Computed values

BaC2 (C2/m) was studied in r2SCAN, where its volume per atom equals 23.4 A^3/atom.

Within r2SCAN, Mg4Au4Cd3Ga (P-43m) is found to have a volume per atom of 21.6 A^3/atom.

TaPd (P4/mmm) was studied in r2SCAN, where its volume per atom equals 16.0 A^3/atom.

ZnInAlS4 (I-4) (biaxial ε∥ = -1.5%, (100) plane) was studied in PET-OMat-S (machine-learned potential), where its volume per atom equals 23.0 A^3/atom.

Within r2SCAN, HfAl2 (Cmmm) is found to have a volume per atom of 17.5 A^3/atom.

Within HSE06, Ti2LiSn (Cmmm) is found to have a volume per atom of 17.3 A^3/atom.

Within MACE-MPA-0 (machine-learned potential), Sc2ZnSnO6 (R3) (+1% strain applied along the [0001] axis) is found to have a volume per atom of 12.1 A^3/atom.

Within r2SCAN+rVV10, FePd2Cu (P4/mmm) is found to have a volume per atom of 13.3 A^3/atom.

Within HSE06, FeCu4S4 (I-42m) is found to have a volume per atom of 17.2 A^3/atom.

VPd2Pt (P4/mmm) (-2.4% biaxial strain in the (100) plane) was studied in PBEsol, where its volume per atom equals 13.9 A^3/atom.

SrTiPt (P4/nmm) was studied in LAK, where its volume per atom equals 25.8 A^3/atom.

B2 SrO was studied in r2SCAN0, where its volume per atom equals 14.8 A^3/atom. Measurements on SrO (Fm-3m) find a volume of 17.19 Å³/atom (298 K, diffraction).